Simulation summary

CsLiZrF6 (space group P-31c) by HSE06 => volume 19.0 A^3/atom
triclinic C₁₂H₁₂N₂Te₂ (space group P1̄) by HSE06+D3 => volume 11.7 A^3/atom [observed: volume 11.63 Å³/atom (93 K, diffraction)]
tetragonal Pd₂B (space group I4/mcm) by PET-OMat-S (machine-learned potential) => volume 12.0 A^3/atom [observed: Pd2B (Pnnm): volume 12.47 Å³/atom (diffraction)]
orthorhombic AlZrGe (space group Cmcm) by rMS-RPBEl => volume 18.3 A^3/atom
C5H13Cl3N2Zn (space group P21), at 2 GPa by HSE06+D3 => volume 9.8 A^3/atom [observed: C5H13Cl3N2Zn (P21) at ambient pressure: volume 11.21 Å³/atom (293 K, diffraction)]
orthorhombic SnIn₂Se (space group Pmm2) by MACE-MPA-0 (machine-learned potential) => volume 33.7 A^3/atom
Fe2Co3PtNi2 (space group Cmmm) by LDA => volume 10.9 A^3/atom
15R-zinc sulphide (space group R3m) by PET-MAD-S 1.6 (machine-learned potential) => volume 19.6 A^3/atom [observed: volume 19.85 Å³/atom (15-layer polytype, diffraction)]